When scheelite-type BaMoO4 (space group I41/a) is calculated with first-order quasi-harmonic phonons in HSE06 (with r²SCAN's k-mesh correction), the vibrationally corrected HSE06 volume V at T = 300 K is 17.12 Å^3/atom and the fraction of the positive expansion contribution compensated by NTE modes (mode Grüneisen parameter γ_i < 0) at 300 K, calculated with HSE06 is 0.00 %. When it is measured, the volume is 16.67 Å³/atom (298 K, diffraction).